First-principles data

F6Pb4Te [R-3m] by r2SCAN+rVV10 -> rigidity modulus 23 GPa, Young's modulus of elasticity 62 GPa
thiospinel Co2S4Zn by HSE06 -> theoretical bandgap energy 1.73 eV
Ca2O4Pd(110) [Pbam] by r2SCAN -> surface energy γ 1.25 J m-2
ruthenium tetraoxide [C2/c] by optB86b-vdW -> net spin moment 0.00 μ_B/atom
PaRhSn [F-43m] by r2SCAN -> mean atomic volume 23.6 Å³/atom
Cd3STe2 [P3m1] by strained cells' stresses (r2SCAN+rVV10) -> longitudinal modulus used as AMSET input 66 GPa
OsReRu [Cmcm] by time-dependent r2SCAN -> energy of the dominant peak in the electron energy-loss spectrum from time-dependent DFT 30.3 eV
Al11Cu4Mn13Te32 [P-4] by r2SCAN -> mean atomic volume 30.6 Å³/atom
Na2W2O7 [Ima2] by r2SCAN -> ρ 6.19 g cm⁻³, energy relative to competing phases 50 meV/atom, cohesive energy (E_coh) 5.74 eV atom⁻¹
ScNbO4 [I41md] by r2SCAN -> total (electronic + ionic) dielectric constant 105.9
Ba3CdTe5 [P63/m] by r2SCAN+rVV10 -> ρ 5.99 g cm⁻³, energy relative to competing phases 52 meV/atom, cohesive energy (E_coh) 3.76 eV atom⁻¹
Al2BCoO6 [Pnma] by r2SCAN+U -> mean atomic volume 8.6 Å³/atom
Al2Ga2O7Pb [C2/c] by r2SCAN -> mean atomic volume 13.8 Å³/atom
Cu2O6PbW [Cmcm] by r2SCAN+U -> theoretical bandgap energy 1.69 eV
AlAuO2 [Pna21] by r2SCAN+rVV10 -> compression modulus 107 GPa
AlCd2KTe4 [Pmn21] by r2SCAN -> rigidity modulus 8 GPa, Young's modulus of elasticity 21 GPa
Bi2La5O6 [I4/mmm] by r2SCAN, for the best-conducting or the mean polarisation -> energy of the first plasmon for the polarisation of highest conductivity or averaged over polarisations 2.05 eV
Co2NiSb3YZr2 [P3m1] by r2SCAN -> compression modulus 126 GPa
Zr8N7 [Fm-3m], spin-orbit: if heavy by r2SCAN with the coupling to phonons -> Sommerfeld coefficient γ (r2SCAN, SOC-corrected where applicable) 24.01 mJ/(mol K²)
TmPdSn [Pnma] by r2SCAN, for the best-conducting or the mean polarisation (remark: above a zero of ε1 at 1.31 eV that is too damped to count) -> energy of the first plasmon for the polarisation of highest conductivity or averaged over polarisations 13.99 eV
LaS3Tl3 [P21/m] by r2SCAN+rVV10 -> net spin moment 0.00 μ_B/atom
Mn3Ni2Zn(001) [C2/m] by r2SCAN -> surface energy γ 2.06 J m-2
Hf3RuOs2 [P-3m1] by PBEsol -> ρel-ph (T = 300 K, lowest-resistivity direction) 4.26 μΩ cm, ratio of the resistivity along the least conductive direction to that along the most conductive 1.00, ρph(77 K) from Ziman's resistivity formula 0.61 μΩ cm, phonon-limited temperature coefficient of resistivity α (300 K) 0.365 % per K, Drude relaxation time at 300 K 55.9 fs, Drude plasma frequency ωp from PBEsol 4.53 eV
Co3Pt [Pm-3m] by phonons alone in PBEsol, with the spins held in order, at 300 K -> resistivity due to electron-phonon scattering at 300 K 3.48 μΩ cm, phonon-limited electron MFP at 300 K 44.0 nm
nickel orthogermanate [Pnma] by r2SCAN+U -> net spin moment 0.00 μ_B/atom
GeSe [P63mc] by r2SCAN+rVV10 -> compression modulus 25 GPa [measured: GeSe (Pnma): bulk modulus = 37.9 GPa]
AsLaMgO [P4/nmm] by HSE06 -> theoretical direct band gap 1.96 eV
YTiO3 [P-1] by r2SCAN+U -> rigidity modulus 64 GPa, Young's modulus of elasticity 169 GPa
Er3Li8Na3O10 [C2/c] by r2SCAN -> compression modulus 103 GPa
ThSnS [P4/nmm], (001) surface by r2SCAN+rVV10 -> work function 3.33 eV
AlLaO6ScY [P21] by HSE06 -> formation energy -3.54 eV atom⁻¹
MgSb3Zn2 [P21/c] by r2SCAN -> formation energy -0.16 eV atom⁻¹